Calculated properties

As measured, Cr3Si (Pm-3n) has a formation enthalpy of -33.7 kcal/mol (298 K). With B3LYP, we obtain for Cr3Si (space group Pm-3n) an energy of formation of 0.05 eV per atom.
Calculations on chalcopyrite CuAlS2 with revPBE yield an energy of formation of -0.77 eV per atom.
Measurements on Li2B4O7 (I41cd) find a formation enthalpy of -804 kcal/mol (298 K). Calculations on Li2B4O7 (space group I4_1cd) with revPBE+D3 yield an energy of formation of -2.36 eV per atom.
With r²SCAN0, we obtain for Nb2CAs MAX phase an energy of formation of -0.84 eV per atom.
As measured, BiSCl (Pnma) has a formation enthalpy of -208 kJ/mol (give or take 0.023, at 298 K, from decomposition pressures). With BLYP, we obtain for demicheleite-(Cl) (BiSCl) (space group Pnma) (remark: it relaxed far from the starting structure) an energy of formation of -0.66 eV per atom.
Calculations on LiSrAl3N4 (space group P-1) with DFT-HSE06 yield an energy of formation of -1.24 eV per atom.
In the lab, SrC2 (I4/mmm) shows a formation enthalpy of -75 kJ/mol, or -0.259 eV/atom (298 K). Calculations on tetragonal SrC2 (based on the r2SCAN crystal structure) with RPA yield an energy of formation of -0.24 eV per atom.
Experiment gives H4B2O4 (phase not stated) a formation enthalpy of -335.6 kcal/mol (single crystal, 298 K, reaction calorimetry). Calculations on H4B2O4 (space group P2_1/c) with optB88-vdW yield an energy of formation of -1.44 eV per atom.
As measured, BeS (F-43m) has a formation enthalpy of -1.21 eV/atom (298 K). With PET-MAD (a learned potential that was trained on r²SCAN), at its own relaxed structure and not DFT's, we obtain for zinc-blende BeS (space group F-43m) an energy of formation of -1.22 eV per atom.
In the lab, YAl2 (Fd-3m) shows a formation enthalpy of -160 kJ/mol (give or take 0.026, at 298 K, by high-temperature Calvet calorimetry). Calculations on C15 YAl2 with DFT (LDA) yield an energy of formation of -0.56 eV per atom.
Measurements on CoI2 (P-3m1) find a formation enthalpy of -88.7 kJ/mol, or -0.306 eV/atom (298 K). With optB86b-vdW, we obtain for α-CoI2 (space group P-3m1) an energy of formation of -0.01 eV per atom.
Experiment gives V2O5 (Pmmn) a formation enthalpy of -373 kcal/mol (298 K). With BEEF-vdW, we obtain for alpha-V2O5 (space group Pmmn) an energy of formation of -2.29 eV per atom.
As measured, V2C (phase not stated) has a formation enthalpy of -147.5 kJ/mol (298 K). Calculations on α-V2C with BLYP yield an energy of formation of -0.44 eV per atom.
With rVV10, we obtain for Gd4GaSbS9 (space group Aea2) an energy of formation of -1.64 eV per atom.
Calculations on KNb3O8 (space group Cmcm) with DFT-PBE yield an energy of formation of -2.64 eV per atom.
With r²SCAN+D4, we obtain for chalcopyrite AgAlSe2 (space group I-42d) an energy of formation of -0.72 eV per atom.